DFT results

GGA-PBEsol predicts that NbMnPt4Al2 (P4/mmm) (remark: not the ground state) has a calculated band gap of 0.00 eV.
HSE12 gives CdAlH5 (Immm) a calculated band gap of 1.00 eV.
HSE gives Cs2NaTbCl6 (Fm-3m) a calculated band gap of 6.24 eV. Experiment gives Cs2NaTbCl6 (Fm-3m) an optical gap of 5.08 eV (nanostructure, UV-vis absorption).
HSE06+D3(BJ) predicts that C4H3IN2 (P2_1/c) (lattice parameters set to C4H3BrN2 values) has a calculated band gap of 3.60 eV.
HSE gives LaYSn2Sb2O12 (P31m) a calculated band gap of 3.58 eV.
revPBE0 predicts that stannite Cu2CdSiTe4 (I-42m) ((110) biaxial strain, ε∥ = +2.4%, ε⊥ = 0) has a calculated band gap of 1.75 eV.
HSE gives MgYCu2 (Fm-3m) a calculated band gap of 0.00 eV.
HSE predicts that Mn2AlGaGe2 (Imma) (AFM, alternating (110) planes) has a calculated band gap of 0.00 eV.
r²SCAN gives Fe5Al2 (R-3m) a calculated band gap of 0.00 eV.
r²SCAN gives TaZr2SiGe (Pmc2_1) a calculated band gap of 0.00 eV.
HSE gives InZrCu4 (F-43m) a calculated band gap of 0.00 eV.
HSE predicts that ZnSbAs (P3m1) ((0001) biaxial strain, ε∥ = -4.5%, ε⊥ = 0) has a calculated band gap of 0.00 eV.
GGA-PBEsol gives Sc2Se3 (Fddd) (uniaxial strain ∥ [001]: -1.5%) a calculated band gap of 0.27 eV. In the lab, unstrained Sc2Se3 (Fddd) shows a band gap of 2.13 eV.
HSE predicts that Cd3ZnSSe3 (P3m1) (uniaxial ε_[1-100] = +1.5%, ε⊥ = 0) has a calculated band gap of 1.53 eV.
GGA-PBEsol predicts that La3Cu2O7 (I4/mmm) has a calculated band gap of 0.00 eV.
HSE predicts that CdZnTe2 (Pna21) has a calculated band gap of 1.85 eV.